Computed values

Formula  Symmetry  Case  observed  Theory  Result
BaCuLaSe₄  I4mm  -  -  DFT-PBEsol  softest optical mode frequency at q = 0 (negative if unstable) 57.77 cm⁻¹
MoNb₃W₄  Cm  -  -  DFT-r2SCAN  softest optical mode frequency at q = 0 (negative if unstable) 145.9 cm⁻¹
TaMo5  Cmmm  at 10 GPa  -  DFT-HSE06  softest optical mode frequency at q = 0 (negative if unstable) 172.3 cm⁻¹
CuTa₂  I4/mcm  -  -  PET-OMat-S (machine-learned potential)  softest optical mode frequency at q = 0 (negative if unstable) 85.01 cm⁻¹
Ir₇Sn  Fm-3m  -  -  DFT-PBEsol  softest optical mode frequency at q = 0 (negative if unstable) 90.21 cm⁻¹; λep 0.373; average distance an electron travels between collisions at room temperature 7.431 nm
chalcopyrite AGSe  I-42d  -  -  DFT-r2SCAN  softest optical mode frequency at q = 0 (negative if unstable) 24.78 cm⁻¹
scandium disilicide  P6/mmm  -  -  DFT-r2SCAN  softest optical mode frequency at q = 0 (negative if unstable) 139.8 cm⁻¹
Cl₄Fr₂I₂Mn  I4/mmm  -  -  DFT-r2SCAN  softest optical mode frequency at q = 0 (negative if unstable) 31.73 cm⁻¹
β-Ge3N4  P63/m  -3% biaxial strain in the (10-10) plane  unstrained Ge3N4 (Fd-3m): refractive index 2.4 (Brillouin scattering combined with laser ultrasonics)  DFT-PBEsol  softest optical mode frequency at q = 0 (negative if unstable) 104.0 cm⁻¹; average high-frequency dielectric constant 5.075; isotropically averaged refractive index n(λ → ∞) 2.253
Bi3AlTe6  R3m  -  -  r2SCAN+D3(BJ)  softest optical mode frequency at q = 0 (negative if unstable) 15.15 cm⁻¹
Au₄ScZr₃  I4mm  -  -  DFT-HSE06  softest optical mode frequency at q = 0 (negative if unstable) 61.49 cm⁻¹
GdGa3O6  R3  +2.4% uniaxial strain along [0001]  -  PET-OMat-S (machine-learned potential)  softest optical mode frequency at q = 0 (negative if unstable) 119.4 cm⁻¹
SrSc2O4  Ama2  +0.5% biaxial strain in the (010) plane  -  DFT-r2SCAN  softest optical mode frequency at q = 0 (negative if unstable) -50.40 cm⁻¹; average high-frequency dielectric constant 3.256; isotropically averaged refractive index n(λ → ∞) 1.805
Ti4N  Cmmm  -  -  DFT-PBEsol  softest optical mode frequency at q = 0 (negative if unstable) 65.42 cm⁻¹
Pt₃W  Pm-3m  -  -  DFT-r2SCAN  softest optical mode frequency at q = 0 (negative if unstable) 95.89 cm⁻¹
CGaHf₂  R-3m  uniaxial [11-20] strain of -1.5%  -  SevenNet-l3i5 (machine-learned potential)  softest optical mode frequency at q = 0 (negative if unstable) 101.9 cm⁻¹